Computed values

* GaMg₂ in No. 194: PET-OMAD-S (machine-learned potential) volume 20.2 Å³ per atom [measured: GaMg2 (P-62c): volume 20.15 Å³/atom (diffraction)]
* (100)-oriented Au₂PdTi surface in No. 59, 9.4 Å film: WC density of states within about 0.2 eV of the Fermi level 0.765 states/eV per atom